Calculations on ordered Ga0.75Al0.25As [I-42m, No. 121] with rev-vdW-DF2 yield a calculated energy gap of 0.43 eV. In experiments on Ga0.75Al0.25As (alloy, F-43m), the band gap is 1.81 eV (film, 300 K, direct, reflectivity). With PBE0, we obtain for AgCu7O4 [C2/m] (+4.5% biaxial strain in the (001) plane) a calculated energy gap of 2.50 eV. With HSE03, we obtain for B4N3Sb [Pmm2, No. 25] a calculated energy gap of 0.00 eV. With HSE06@PBE, we obtain for GeSi2N4 [P21/m] (+0.8% uniaxial strain along [010]) a calculated energy gap of 5.13 eV. Calculations on In2GaAlO4 [P312] with DFT-PBEsol yield a calculated energy gap of 0.00 eV. Calculations on SrCuMnAs2 [I-4m2] with optB88-vdW yield a calculated energy gap of 0.00 eV. Calculations on ScCu3Se3 [R-3] (-1.5% biaxial strain in the (0001) plane) with PBE0 yield a calculated energy gap of 2.32 eV. Calculations on TeSnO4 [Cmmm] with DFT-PBEsol yield a calculated energy gap of 0.60 eV. Calculations on cubic perovskite CdTiO3 [Pm-3m] with DFT-PBE yield a calculated energy gap of 0.00 eV. In the lab, CdTiO3 (Pnma) shows a band gap of 2.8 eV (powder, diffuse reflectance). Calculations on ordered TlCl0.5I0.5 [Amm2, No. 38] with HSE06@PBE yield a calculated energy gap of 2.05 eV. Calculations on TiMoN [I-4m2, No. 119] with DFT (LDA) yield a calculated energy gap of 0.00 eV. Calculations on LaLuAl2O6 [P4/mmm, No. 123] with DFT-r2SCAN yield a calculated energy gap of 3.75 eV. Calculations on AlBN2 [P3m1, No. 156] (-3% biaxial strain parallel to (0001)) with GW (G0W0 from PBE) yield a calculated energy gap of 4.80 eV. With DFT-r2SCAN, we obtain for AgYTe2 [P4/mmm] (at 1 GPa) a calculated energy gap of 0.00 eV. With LDA (VWN), we obtain for iron oxychloride [P2/c, No. 13] (remark: doubtful: the gap is so narrow that the bands may be crossed or inverted) a calculated energy gap of 0.04 eV. In the lab, FeOCl (Pmmn) shows a band gap of 1.9 eV. With HSE06@PBE, we obtain for ZB indium phosphide a calculated energy gap of 1.09 eV. In experiments on it, the band gap is 1.3 eV (sphalerite). With PBE+D3(BJ), we obtain for AlBNAs [P-6m2, No. 187] (+2% [11-20] uniaxial strain) a calculated energy gap of 0.00 eV. Calculations on ordered W0.75Mo0.25O3 [P4, No. 75] (-2% biaxial strain parallel to (100)) with PBE0@PBE yield a calculated energy gap of 3.03 eV. With HSE06@PBE, we obtain for ordered In0.5Al0.5P [P3m1, No. 156] a calculated energy gap of 2.03 eV. When In0.5Al0.5P (alloy, F-43m) is measured, the smallest direct gap is 2.61 eV (film, 6e+17 carriers per cm³, p-type cladding layer in laser structure, photoreflectance). With DFT-PBE, we obtain for YCuOS [Pmm2, No. 25] (at 10 GPa) a calculated energy gap of 0.00 eV. With DFT-PBE, we obtain for GdErV2O8 [I-4m2] (+1.2% shear strain between [110] and [001]) (remark: doubtful: the cells may be in different spin or electronic states, so their differences needn't come from the stated change) a calculated energy gap of 0.96 eV. Calculations on ordered Sc0.5In0.25Al0.25N [R-3m, No. 166] (+2% [0001] uniaxial strain) with SCAN yield a calculated energy gap of 1.80 eV. With PBE0@PBE, we obtain for 4H-gallium selenide (+3% biaxial strain parallel to (0001)) a calculated energy gap of 1.35 eV. Measurements on GaSe (P63mc) find a band gap of 3.5 eV (film, 1 layer, 77 K, scanning tunnelling spectroscopy). With HSE06@PBE, we obtain for ordered YTa0.5Nb0.5O4 [C2, No. 5] (+1.5% [010] uniaxial strain) a calculated energy gap of 5.68 eV. With HSE06@PBE, we obtain for K2NiF4-type strontium orthostannate [I4/mmm, No. 139] a calculated energy gap of 4.53 eV. In the lab, Sr2SnO4 (Cmce) shows an optical gap of 4.6 eV (roughly, at an unstated temperature, by optical absorption). With PBE0, we obtain for CdZn2S3 [P3m1, No. 156] (-1.2% biaxial strain parallel to (0001)) a calculated energy gap of 3.11 eV. Calculations on ScTaNb2Mn2 [Imm2, No. 44] (at 15 GPa) with DFT-PBE yield a calculated energy gap of 0.00 eV. With HSE06@PBE, we obtain for YGe2SbTe5 [P3m1, No. 156] ((0001)-plane biaxial strain: +1.5%, cell clamped out of plane) a calculated energy gap of 0.77 eV. Calculations on hexagonal germanium dioxide with GW (G0W0 from PBE) yield a calculated energy gap of 5.69 eV. Experiment gives it a band gap of 6.6 eV (hexagonal, quartz type). With DFT-r2SCAN, we obtain for ordered Ge0.125Si0.875 [P-43m, No. 215] a calculated energy gap of 0.58 eV. Calculations on manganese selenide [F-43m, No. 216] (magnetic ordering: ferromagnetic) with DFT (LDA) yield a calculated energy gap of 0.00 eV. In experiments on MnSe (F-43m), the band gap is 3.4 eV (film). Calculations on Hf3ZrO8 [P-42m] with HSE06@PBE yield a calculated energy gap of 6.38 eV.